Simulation summary

- CuAu-ordered GaAlN2 in #115, shear strain of +3% between the [110] and [001] directions: HSE06@PBE theoretical band gap 4.1 eV
- WZ InP, +1.5% strain applied along the [0001] axis: GW (G0W0 from LDA) theoretical band gap 0.9 eV; vs measured: InP (P63mc): band gap 1.42 eV (nanostructure, 300 K, photoluminescence)
- PbTiS3, ultrathin sheet: rev-vdW-DF2 theoretical band gap 0.0 eV
- HfSnS4 in P-3m1: GW (G0W0 from LDA) theoretical band gap 1.8 eV
- In3GaS4 in I422, at 0.5 GPa: PBEsol (remark: doubtful: the gap is so narrow that the bands may be crossed or inverted) theoretical band gap 0.1 eV
- CuAlI3Br in #8, under 1.5 GPa pressure: PBE+D3(BJ) theoretical band gap 0.5 eV
- h-MgO: GW (G0W0 from PBE) theoretical band gap 5.5 eV; vs measured: MgO (Fm-3m): band gap 7.8 eV (direct)
- W3MoS8 in #187: HSE06@PBE theoretical band gap 1.3 eV; vs measured: Mo0.25W0.75S2 (alloy, P63/mmc): band gap 2.27 eV (1 layer, 300 K, scanning tunnelling spectroscopy)
- InGaPSb in #6: PBE theoretical band gap 0.0 eV
- Hf2Cu in #227: LDA theoretical band gap 0.0 eV
- W2Ti2SeSTe6 in #6, under biaxial strain of +1.5% in the (001) plane: optB88-vdW theoretical band gap 0.0 eV
- cubic perovskite BaTiO3, under biaxial strain of +3% in the (110) plane: HSE06 theoretical band gap 2.7 eV; vs measured: unstrained BaTiO3 (Pm-3m): band gap 3.41 eV (thermal gap from high-temperature equilibrium conductivity (above 600 C), conductivity minimum vs PO2)
- CaSn3O4, ultrathin sheet, strained +3% along both in-plane axes: HSE06@PBE theoretical band gap 2.9 eV
- GeSe2, ultrathin sheet, fixed GeS2 cell: HSE06 theoretical band gap 1.4 eV
- Pb2TiSiO6 in #123: PBE theoretical band gap 1.5 eV
- Cu2Cr2PAs in #99, shear strain of +5.4% between the [110] and [001] directions: LDA theoretical band gap 0.0 eV
- Ti2Ta2Co5Ni in #123: PBE theoretical band gap 0.0 eV
- LuSiGeNbO8 in #119: HSE06 theoretical band gap 4.5 eV
- cotunnite-type SrH2 in Pnma, -1.2% biaxial strain in the (001) plane: TPSS theoretical band gap 3.4 eV
- RuAl in #221, fixed NiAl cell: PBE+SOC theoretical band gap 0.0 eV; vs measured: unstrained RuAl (Pm-3m): band gap 0 eV (metallic, no gap)
- Hg2STe in #156, +2% (0001) biaxial strain, out-of-plane dimension fixed: r2SCANh (remark: doubtful: the k-mesh, or the interpolation on it, may be too coarse) theoretical band gap 0.3 eV
- SiSn in #119, under 4 GPa pressure: LDA theoretical band gap 0.0 eV
- GeSi2N4 in #9, under biaxial strain of -1% in the (001) plane: PBEsol theoretical band gap 3.4 eV
- Ga5Te3S2 in #139, under 1 GPa pressure: LDA theoretical band gap 0.0 eV